First-principles data

Compound; Symmetry; Method; Volume [Å³/atom]; experiment
Cd31Hg5Te28Se8; P-4m2; r²SCAN+rVV10; 33.0; -
ZnPb2SeF4; Pmn2_1; r2SCAN meta-GGA; 18.9; -
lithium gallium oxide; Pnma; r²SCAN+rVV10; 8.5; LiGaO2 (Pna21): volume = 10.75 Å³/atom (diffraction)
BiAc3S3; P2_13; r²SCAN+rVV10; 29.6; -
SiC; Pbam; r²SCAN+rVV10; 10.4; SiC (R3m): volume = 10.36 Å³/atom (diffraction)
Mo2PtN; P63/mmc; r2SCAN meta-GGA; 12.7; -
CuPt; Fd-3m; r2SCAN meta-GGA; 13.7; -
TiMnO4; P2_12_12; r2SCAN meta-GGA; 9.6; -